Computed values

Rh [Fm-3m] / PBE0 / bulk modulus K: 295 GPa [observed: bulk modulus 282 GPa (fcc)]
A15 Zr₃Au [Pm-3n] / optB86b-vdW / enthalpy of formation: -0.38 eV/atom
3C-silicon carbide / PBE+D3 / shear modulus (isotropic average): 191 GPa / aggregate Young's modulus: 444 GPa / ν (polycrystalline): 0.166 / C11: 393 GPa / C12: 136 GPa / C13: 136 GPa [observed: shear modulus 186 GPa (β), Young's modulus 410 GPa (3C, polycrystal), Poisson's ratio 0.14 (3C (β)), C11 395 GPa, C12 142 GPa (zinc blende (3C, beta), quoted earlier experiment)]
Ba6Ge25 [P4132] / DFT (PBEsol) / lattice parameter a: 14.495 Å [observed: a = 14.563 Å (298 K, XRD)]
hexagonal lithium barium tantalum oxide (LiBa₄Ta₃O₁₂) [P6₃mc] / DFT-LDA / calculated band gap E_g: 3.17 eV
C49 zirconium disilicide / HSE06 hybrid DFT / bulk modulus K: 136 GPa
Laves phase RbBi₂ / MS2 / lattice parameter a: 9.494 Å [observed: a = 9.609 Å (C15)]
orthorhombic rhenium phosphide (Re₂P) [Pnma] / DFT (PBEsol) / bulk modulus K: 325 GPa [observed: bulk modulus 304 GPa (powder)]
sigma-Ta₂Al [P4₂/mnm] / PET-OMATPES (a learned potential that was trained on r2SCAN), at its own relaxed structure and not DFT's / volume: 17.0 Å³ per atom
ilmenite sodium bismuthate(V) [R-3], using the r²SCAN-relaxed structure / r2SCANh / calculated E_g (direct): 2.58 eV
NbN [Fm-3m] / r2SCAN-L / enthalpy of formation: -1.06 eV/atom [observed: NbN (phase not stated): formation enthalpy -56.2 kcal/mol, or -1.22 eV/atom (298 K)]
orthorhombic copper germanate [Pmma], structure optimized with r2SCAN+rVV10+U / DFT (PBEsol) (remark: on the structure from r²SCAN+U+rVV10) / electronic contribution to the dielectric constant: 6.12 [observed: electronic permittivity 3 (along y)]
tetragonal zircon bismuth orthovanadate [I4₁/amd] / BLYP / bulk modulus K: 100 GPa [observed: BiVO4 (C2/c): bulk modulus 150 GPa]
orthorhombic LiClO₄ (lithium perchlorate) [Pnma] / HSE06+D3 / enthalpy of formation: -0.63 eV/atom [observed: formation enthalpy -375.3 kJ/mol, or -0.6483 eV/atom (298 K)]
trigonal FeBr₂ (ferrous bromide) [P-3m1] / r2SCAN meta-GGA (remark: in its own antiferromagnetic order) / total magnetic moment per atom: 0.00 μB per atom [observed: saturation moment per atom 1.416 μB (in a saturating field, 4.2 K, magnetization above the metamagnetic transition at 3.15 T)]
cubic iron vanadium oxide (FeV₂O₄) [Fd-3m] / PBE+D3 (remark: D3 may have made this false) / total magnetic moment per atom: 0.00 μB per atom [observed: saturation moment per atom 0.151 μB (spinel, 4 K)]